Crystal; Symmetry; System; Method; Result; experiment
CaLaNS; R3m; -; DFT (r2SCAN); calculated smallest direct gap 2.305 eV; -
Mg2Cd4STe5; P3m1; -; DFT (PBEsol); calculated smallest direct gap 0.856 eV; -
PbLiSeI; R3m; -; hybrid DFT (HSE06); calculated smallest direct gap 2.475 eV; -
CdSr2I6; P-31m; -; HSE06+D3; calculated smallest direct gap 3.522 eV; -
PtPbO4; I41md; -; DFT (r2SCAN); calculated smallest direct gap 0.741 eV; -
In2AgLiTe4; I-4; cell parameters taken from LiAgGa2Te4; DFT (r2SCAN); calculated smallest direct gap 1.557 eV; -
Cd3SSe2; Cmc21; -; HISS; calculated smallest direct gap 2.238 eV; -
Be2Cd3SSe4; Imm2; -; WC; calculated smallest direct gap 1.206 eV; -
AgPS3; Immm; -; hybrid DFT (HSE06); calculated smallest direct gap 2.269 eV; -
hafnon (HfSiO4); -; (100) in-plane biaxial strain of +2%, no out-of-plane cell relaxation; DFT (r2SCAN); calculated smallest direct gap 6.131 eV; -
LaTaO4; Cmc21; +3% biaxial strain in the (100) plane; hybrid DFT (HSE06); "calculated smallest direct gap 5.392 eV; energy difference ΔE with respect to the unstrained lattice 16.00 meV atom⁻¹; mean in-plane stress σ∥ (positive = tensile) 5.914 GPa"; -
MgS; F-43m; -; hybrid DFT (HSE06); calculated smallest direct gap 4.556 eV; -
LuCsSe2; P63/mmc; -; rMS-RPBEl; calculated smallest direct gap 2.978 eV; -
NaTl4Br3I2; C2/m; -; optB86b-vdW; calculated smallest direct gap 2.662 eV; -
MgSe; P42/mnm; (100) in-plane biaxial strain of +1.6%, no out-of-plane cell relaxation; GW (G0W0@HSE06); calculated smallest direct gap 4.410 eV; unstrained MgSe (zincblende, F-43m): band gap 4.0 eV
ordered Sn0.125Ge0.625Si0.25; R3m; -; HSE12; calculated smallest direct gap 0.802 eV; -
marcasite-type OsP2; Pnnm; -; DFT (PBEsol); calculated smallest direct gap 1.109 eV; -
CdGaAsS; R3m; +2% biaxial strain in the (0001) plane, other dimensions held; DFT (r2SCAN); calculated smallest direct gap 0.769 eV; -
AgMgCsS2; Cmme; -; HSEsol; calculated smallest direct gap 3.283 eV; -
RbCdInBr6; P312; -; DFT (LDA); calculated smallest direct gap 2.464 eV; -
C2BiO3; C2/m; -; GW (G0W0@r²SCAN); calculated smallest direct gap 4.415 eV; -
PdBa2Se; R-3m; -; B1WC; calculated smallest direct gap 1.437 eV; -
TiCu2Li2S4; I-42m; -; optB86b-vdW; calculated smallest direct gap 1.786 eV; -
Al5GaP3As3; Pmm2; -; hybrid DFT (HSE06); calculated smallest direct gap 1.909 eV; -
ordered Cd0.5Zn0.5S0.875Se0.125; P3m1; -; MN15; calculated smallest direct gap 3.075 eV; -
MgCaRb2Sb2; P-4m2; -; DD-r²SCANH; calculated smallest direct gap 2.365 eV; -
TlKO2; P63/mmc; -; DFT (PBEsol); calculated smallest direct gap 1.018 eV; -
Ga3In4P3As4; R3m; -; PBE0; calculated smallest direct gap 1.304 eV; -
ScBa2O3F; P4/nmm; uniaxial strain ε = -2.4% along [001]; hybrid DFT (HSE06); "calculated smallest direct gap 5.346 eV; energy difference ΔE with respect to the unstrained lattice 3.151 meV atom⁻¹; σ (uniaxial, tension positive) -2.585 GPa"; -
Rb4HCl3; Cmmm; at 4 gigapascals; DFT (PBEsol); calculated smallest direct gap 4.067 eV; -
ordered Zn0.25Cd0.75S0.5Te0.5; Cm; -; r²SCAN+D3(BJ); calculated smallest direct gap 0.987 eV; -
ilmenite-type MgGeO3; -; uniaxial strain ε = -1% along [0001]; AM05; calculated smallest direct gap 4.138 eV; unstrained MgGeO3 (Pbca): optical gap 5.68 eV (polycrystal, 295 K, diffuse reflectance)